Simulation summary

Task: estimate the LDA result for trigonal GeSSe (P3m1).
Answer: single-crystal elastic constant C44 11.61 GPa and Poisson's ratio (Hill) 0.286

Q: What does MACE-MPA-0 (machine-learned potential) give for trigonal TaNbN2 (P3m1)?
A: The single-crystal elastic constant C44 is 42.02 GPa, the Poisson's ratio (Hill) is 0.411, the speed of sound (longitudinal, polycrystalline) is 5.376 km s⁻¹, the polycrystalline shear wave velocity is 2.087 km s⁻¹ and the θ_D from the mean sound velocity is 301.5 K.

Task: estimate the SevenNet-l3i5 (machine-learned potential) result for rhombohedral Ca6ZnCoTi2O12 (R32).
Answer: single-crystal elastic constant C44 40.53 GPa

Q: What does MACE-MPA-0 (machine-learned potential) give for HgZrO2Se (P4/mmm)?
A: The single-crystal elastic constant C44 is 21.78 GPa.

Q: What does EAM (force field) give for Bh CoPt (P-6m2)?
A: The single-crystal elastic constant C44 is 58.27 GPa.

Q: What does EAM (force field) give for rhombohedral Ti2Co3Ag (R-3m)?
A: The single-crystal elastic constant C44 is 45.02 GPa, the Poisson's ratio (Hill) is 0.344, the speed of sound (longitudinal, polycrystalline) is 5.417 km s⁻¹, the polycrystalline shear wave velocity is 2.645 km s⁻¹ and the θ_D from the mean sound velocity is 363.1 K.

Task: estimate the PET-MAD-S 1.6 (machine-learned potential) result for trigonal GaAlAsSb (P3m1).
Answer: single-crystal elastic constant C44 27.75 GPa

Task: estimate the PET-MAD-S 1.6 (machine-learned potential) result for trigonal AlBP2 (P3m1).
Answer: single-crystal elastic constant C44 59.74 GPa

Q: What does Stillinger-Weber (force field) give for trigonal HgCd2STe2 (P3m1)?
A: The single-crystal elastic constant C44 is 19.68 GPa, the Poisson's ratio (Hill) is 0.303, the speed of sound (longitudinal, polycrystalline) is 3.428 km s⁻¹, the polycrystalline shear wave velocity is 1.823 km s⁻¹ and the θ_D from the mean sound velocity is 193.9 K.

Q: What does MACE-MPA-0 (machine-learned potential) give for rhombohedral TaV6N7 (R-3)?
A: The single-crystal elastic constant C44 is 75.39 GPa, the Poisson's ratio (Hill) is 0.360, the speed of sound (longitudinal, polycrystalline) is 6.356 km s⁻¹, the polycrystalline shear wave velocity is 2.971 km s⁻¹ and the θ_D from the mean sound velocity is 479.9 K.

Task: estimate the r2SCAN+rVV10 result for rhombohedral Bi5Sb3 (R3m).
Answer: single-crystal elastic constant C44 20.37 GPa, Poisson's ratio (Hill) 0.272, speed of sound (longitudinal, polycrystalline) 2.731 km s⁻¹, polycrystalline shear wave velocity 1.528 km s⁻¹ and θ_D from the mean sound velocity 156.5 K

Task: estimate the MACE-MPA-0+D3(BJ) (machine-learned potential) result for hexagonal Na3Cl2I (P-6m2).
Answer: single-crystal elastic constant C44 2.60 GPa

Q: What does SevenNet-0 (machine-learned potential) give for Ce2LaO3 (P-3m1)?
A: The single-crystal elastic constant C44 is 63.83 GPa, the Poisson's ratio (Hill) is 0.324, the speed of sound (longitudinal, polycrystalline) is 5.082 km s⁻¹, the polycrystalline shear wave velocity is 2.594 km s⁻¹ and the θ_D from the mean sound velocity is 342.7 K.

Q: What does SevenNet-0 (machine-learned potential) give for rhombohedral Sc2In2Al3N7 (R3m)?
A: The single-crystal elastic constant C44 is 95.28 GPa, the Poisson's ratio (Hill) is 0.305, the speed of sound (longitudinal, polycrystalline) is 7.249 km s⁻¹, the polycrystalline shear wave velocity is 3.837 km s⁻¹ and the θ_D from the mean sound velocity is 580.8 K.

Q: What does PET-OMat-S (machine-learned potential) give for tetragonal Lu2CoAl8 (P4/mmm)?
A: The single-crystal elastic constant C44 is 64.52 GPa.

Q: What does SevenNet-0 (machine-learned potential) give for rhombohedral NaCrTe2 (R-3m)?
A: The single-crystal elastic constant C44 is 16.51 GPa, the Poisson's ratio (Hill) is 0.291, the speed of sound (longitudinal, polycrystalline) is 3.274 km s⁻¹, the polycrystalline shear wave velocity is 1.777 km s⁻¹ and the θ_D from the mean sound velocity is 197.7 K.

Experimentally, GaAs (F-43m) has a Poisson's ratio of 0.24, a Knoop hardness of 7.35 GPa (Knoop microindentation), a longitudinal speed of sound of 5.12 km/s and a transverse speed of sound of 3.35 km/s (300 K). Experimentally, GaAs (cubic, F-43m) has a Debye temperature of 344 K.
Q: What does PET-MAD-S 1.6 (machine-learned potential) give for wurtzite GaAs (P63mc)?
A: The single-crystal elastic constant C44 is 32.99 GPa, the Poisson's ratio (Hill) is 0.238, the empirical-model Hv is 6.080 GPa, the speed of sound (longitudinal, polycrystalline) is 4.718 km s⁻¹, the polycrystalline shear wave velocity is 2.767 km s⁻¹ and the θ_D from the mean sound velocity is 321.9 K.

Task: estimate the PET-OMat-S (machine-learned potential) result for W3Ta3Co7 (R3m).
Answer: single-crystal elastic constant C44 86.67 GPa, Poisson's ratio (Hill) 0.300, speed of sound (longitudinal, polycrystalline) 5.102 km s⁻¹, polycrystalline shear wave velocity 2.729 km s⁻¹ and θ_D from the mean sound velocity 383.8 K

As measured, InN (P63mc) has a Vickers hardness of 11.2 GPa and a Debye temperature of 660 K (calorimetric, fit over narrow temperature range, heat capacity Debye fit). As measured, InN (P63mc) has a C44 of 55 GPa (film, grazing-incidence inelastic x-ray scattering).
Task: estimate the GFN1-xTB (tight binding) result for InN.
Answer: single-crystal elastic constant C44 22.83 GPa, Poisson's ratio (Hill) 0.335, empirical-model Hv 4.311 GPa, speed of sound (longitudinal, polycrystalline) 4.326 km s⁻¹, polycrystalline shear wave velocity 2.156 km s⁻¹ and θ_D from the mean sound velocity 277.9 K

Task: estimate the PET-MAD-S 1.6+D3(BJ) (machine-learned potential) result for Sc2GaAl2N5 (R-3m).
Answer: single-crystal elastic constant C44 157.1 GPa, Poisson's ratio (Hill) 0.210, speed of sound (longitudinal, polycrystalline) 9.735 km s⁻¹, polycrystalline shear wave velocity 5.901 km s⁻¹ and θ_D from the mean sound velocity 915.5 K

Task: estimate the MACE-MPA-0 (machine-learned potential) result for tetragonal Co2FeMg (P4/mmm).
Answer: single-crystal elastic constant C44 93.26 GPa, Poisson's ratio (Hill) 0.270, speed of sound (longitudinal, polycrystalline) 5.847 km s⁻¹, polycrystalline shear wave velocity 3.280 km s⁻¹ and θ_D from the mean sound velocity 465.5 K

Task: estimate the PET-OMat-S (machine-learned potential) result for hcp Fe.
Answer: single-crystal elastic constant C44 107.8 GPa

Task: estimate the PBEsol result for cubic LiAlPtSn (F-43m).
Answer: single-crystal elastic constant C44 32.93 GPa, Poisson's ratio (Hill) 0.406, speed of sound (longitudinal, polycrystalline) 3.904 km s⁻¹, polycrystalline shear wave velocity 1.556 km s⁻¹ and θ_D from the mean sound velocity 208.2 K

Task: estimate the LDA result for L12 YAl3.
Answer: single-crystal elastic constant C44 69.52 GPa, Poisson's ratio (Hill) 0.183, speed of sound (longitudinal, polycrystalline) 6.759 km s⁻¹, polycrystalline shear wave velocity 4.208 km s⁻¹ and θ_D from the mean sound velocity 523.1 K